DFT results

* Sr2Zn4GaSnGe2 (space group Amm2): PET-OMAD-S (machine-learned potential) formation energy from the elements -0.39 eV atom⁻¹
* SiTe₂ (silicon ditelluride) (space group I4̄2d, #122), -1.6% strain applied along the [001] axis: PET-OMat-S (machine-learned potential) average volume per atom 35.7 Å³ per atom
* SrAuSb (space group P-6m2): HSE06 average volume per atom 28.4 Å³ per atom [measured: SrAuSb (P63/mmc): volume = 27.40 Å³/atom (diffraction)]
* TaNb (space group Cmme, #67): HSEsol N(E) within ~0.2 eV of E_F 1.138 states/eV per atom, Fermi-surface average of v_F 4.998 10⁵ m/s
* Ga₄AlAs₂N₃ (space group P1, #1): HSE06 (remark: doubtful: it includes the strain energy of another functional's geometry) ΔE_mix vs. I4̄ Ga₄AlN₅ and I4̄ Ga₄AlAs₅ 222.7 meV/atom
* NbSi₄GeC₄ (space group Cm, #8): PET-OMat-S (machine-learned potential) average volume per atom 12.9 Å³ per atom
* BaCaZnSn (space group F4̄3m, #216): r2SCAN calculated bandgap 0.15 eV
* Sc₄PAs₃ (space group Cmmm, #65): PET-OMat-S (machine-learned potential) average volume per atom 20.2 Å³ per atom